{"compound": "GaAlLu2O6", "space_group": "#146", "method": "DFT-HSE06", "theoretical E_g [eV]": 5.26}
{"compound": "HfZrCaBaO6", "space_group": "#216", "method": "DFT-r2SCAN", "theoretical E_g [eV]": 3.95}
{"compound": "6H-ZnS(10-10)", "space_group": "#186", "system": "4.4 Å thick", "method": "DFT (LDA)", "theoretical E_g [eV]": 0.52, "expt.": "bulk ZnS (6H, P63mc): band gap 3.84 eV"}
{"compound": "Al5P3As2", "space_group": "#160", "method": "DFT-PBEsol", "theoretical E_g [eV]": 1.15}
{"compound": "Cd2Hg3SeTe4", "space_group": "Imm2", "system": "(100) surface, 9.1 Å film", "method": "DFT-PBEsol", "theoretical E_g [eV]": 0.86}
{"compound": "In2TeS(100)", "space_group": "#31", "system": "4.3 Å thick", "method": "HSEsol", "theoretical E_g [eV]": 1.73}
{"compound": "Al2Ru(110)", "space_group": "#139", "system": "4.4 Å thick", "method": "DFT-PBE", "theoretical E_g [eV]": 0.00, "expt.": "bulk Al2Ru (Fddd): band gap 0.3 eV (polycrystal, 95% dense, Arrhenius fit of resistivity above 500 K)"}
{"compound": "AgKSb2S4", "space_group": "#5", "method": "DFT-HSE06", "theoretical E_g [eV]": 1.39}
{"compound": "CsBC7", "space_group": "#38", "method": "HSE06@PBE", "theoretical E_g [eV]": 0.65}
{"compound": "Li3Cl2I", "space_group": "I4/mmm", "system": "(110) surface, 13.7 Å film", "method": "WC", "theoretical E_g [eV]": 4.67}
{"compound": "Sn2SeTe", "space_group": "#12", "system": "nanosheet, layer count 1", "method": "HSE06@PBE", "theoretical E_g [eV]": 0.99}
{"compound": "HfBa2O4(001)", "space_group": "#139", "system": "13.6 Å thick", "method": "DFT (LDA)", "remark": "doubtful", "theoretical E_g [eV]": 3.25}
{"compound": "Cs(0001)", "space_group": "#194", "system": "4.4 Å thick", "method": "DFT-PBEsol", "theoretical E_g [eV]": 0.00, "expt.": "bulk Cs (phase not stated): band gap 0 eV (metallic, no gap)"}
{"compound": "KCl", "system": "slab model of the (110) surface, ~9 Å thick", "method": "HSE06@PBE", "theoretical E_g [eV]": 5.69}
{"compound": "LiSbF2Br2", "space_group": "Pmn21", "system": "(100) surface, 3.9 Å film", "method": "PBE0@PBE", "theoretical E_g [eV]": 4.84}
{"compound": "Pd", "system": "slab model of the (111) surface, around 13 angstroms thick, outermost palladium swapped out for gold", "method": "DFT-PBE", "theoretical E_g [eV]": 0.00}
{"compound": "TaTiC2(10-10)", "space_group": "#166", "system": "5.4 Å thick", "method": "DFT-PBEsol", "theoretical E_g [eV]": 0.00}
{"compound": "Hg3O2Cl2(001)", "space_group": "#14", "system": "9.6 Å thick", "method": "PBE+D3", "remark": "doubtful: the cells may differ in a second way, such as a distortion that only some of them made, so their differences needn't come from the stated change", "theoretical E_g [eV]": 1.75}
{"compound": "rock-salt AgCl", "space_group": "#225", "method": "GLLB-SC", "theoretical E_g [eV]": 2.35, "expt.": "band gap 3.2 eV (298 K)"}
{"compound": "SnSi5", "space_group": "#156", "method": "HSE06@PBE", "theoretical E_g [eV]": 0.61}
{"compound": "fcc La", "space_group": "Fm-3m", "system": "(311) surface, 10.8 Å film", "method": "RPBE", "theoretical E_g [eV]": 0.00, "expt.": "bulk La (Fm-3m): band gap 0 eV (a metal, no gap)"}
{"compound": "La2OS2", "space_group": "Pnma", "system": "(010) surface, 8.2 Å film", "method": "DFT-PBE", "theoretical E_g [eV]": 2.30}
{"compound": "cerussite (PbCO3)", "method": "DFT-PBE", "theoretical E_g [eV]": 3.35, "expt.": "band gap 4.4 eV"}
{"compound": "zircon-type ScPO4", "space_group": "#141", "method": "r²SCAN+rVV10", "theoretical E_g [eV]": 5.33, "expt.": "optical gap 7.5 eV (powder, exciton peak in VUV luminescence excitation spectrum)"}
{"compound": "Al2FeF9", "space_group": "#164", "method": "HSE03", "theoretical E_g [eV]": 4.92}
{"compound": "CuCoSi2", "system": "slab model of the (010) surface, with a thickness of about 11 Å, orientation given in the ordered crystal's own axes", "method": "rev-vdW-DF2", "theoretical E_g [eV]": 0.00}
{"compound": "PdCs2F6(110)", "space_group": "#225", "system": "9.5 Å thick", "method": "DFT-PBEsol", "theoretical E_g [eV]": 2.01}
{"compound": "Rb4HCl3", "space_group": "P4/mmm", "system": "(110) surface, 6.5 Å film", "method": "PBE0@PBE", "theoretical E_g [eV]": 4.56}
{"compound": "cubic SrF2", "space_group": "#225", "method": "HSEsol", "theoretical E_g [eV]": 8.97}
{"compound": "Co2Fe(001)", "space_group": "#63", "system": "6.1 Å thick", "method": "DFT-PBEsol", "theoretical E_g [eV]": 0.00}
{"compound": "AgSbBr4", "space_group": "#10", "method": "PBE0@PBE", "theoretical E_g [eV]": 3.35}
{"compound": "RbKCl2", "space_group": "P4/mmm", "method": "DFT-PBE", "theoretical E_g [eV]": 5.38}